DFT results

r2SCAN meta-GGA run on SrCa3Ag intermetallic [#221] finished: intrinsic resistivity at 300 K = 19.9 μΩ-cm
PET-OMat-S (machine-learned potential) run on Sr2MnO2Cl2 [#139], +0.8% uniaxial strain along [001] finished: cell volume per atom = 19.5 Å³ per atom
DD-PBE0 run on CaInI3 (calcium indium iodide) [#63] finished: calculated band gap = 4.12 eV
GGA-PBEsol run on Al2B3As3Sb2 [#44], at 16 GPa finished: wavenumber of the lowest-lying optical phonon at the Brillouin zone centre (negative if imaginary) = 13.75 cm⁻¹
r2SCAN meta-GGA run on K2CdSiSe4 [#121] finished: calculated minimum direct band gap = 2.905 eV
GGA-PBEsol run on LaPd2Ga intermetallic [#166] finished: wavenumber of the lowest-lying optical phonon at the Brillouin zone centre (negative if imaginary) = 89.53 cm⁻¹, phonon-limited in-plane resistivity ρab at 300 K = 14.12 μΩ-cm, phonon-limited resistivity along the c axis at 300 K = 41.63 μΩ-cm, λ = 0.427, electronic mean free path ℓ at 300 K = 6.924 nm
HSE06 hybrid DFT run on InB5P3Sb3 [#156] finished: calculated band gap = 0.00 eV
PET-OMat-S (machine-learned potential) run on Ba4SiGeO8 [#31], at 16 GPa finished: wavenumber of the lowest-lying optical phonon at the Brillouin zone centre (negative if imaginary) = 67.27 cm⁻¹
DFT-LDA run on rock salt InN finished: cell volume per atom = 12.3 Å³ per atom; vs measured: InN (P63mc): volume 15.39 Å³/atom (diffraction)
MACE-MPA-0 (machine-learned potential) run on MgHf2C (magnesium hafnium carbide) [#194] finished: bulk elastic modulus = 83 GPa
DFT-LDA run on CaCoMnGe2 (calcium cobalt manganese germanide) [#119], +1.5% biaxial strain in the (001) plane finished: calculated band gap = 0.00 eV
PET-OMat-S (machine-learned potential) run on Mg3Rh2Cu [Cmmm] finished: polycrystalline shear modulus in the Voigt-Reuss-Hill approximation = 53.67 GPa, modulus of elasticity (Hill average) = 136.7 GPa, Hill-averaged Poisson ratio = 0.273, polycrystalline P-wave velocity = 5.251 km/s, shear sound speed (polycrystalline) = 2.933 km/s, elastic-constant Debye temperature TD = 392.6 K
DFT-LDA run on MgCu2B2 (magnesium copper boride) [#139] finished: calculated band gap = 0.00 eV
r2SCAN meta-GGA run on SrYAg2 intermetallic [#123] finished: ΔEf = -0.28 eV atom⁻¹
HSE06 hybrid DFT run on YScAu2Ga2 intermetallic [#164] (remark: doubtful: it includes the strain energy of another functional's geometry) finished: ΔEf = -0.86 eV atom⁻¹
GGA-PBEsol run on Mn2FeGe [F-43m] (remark: doubtful; without LO-TO splitting) finished: highest-frequency Γ mode without LO–TO splitting = 298 cm⁻¹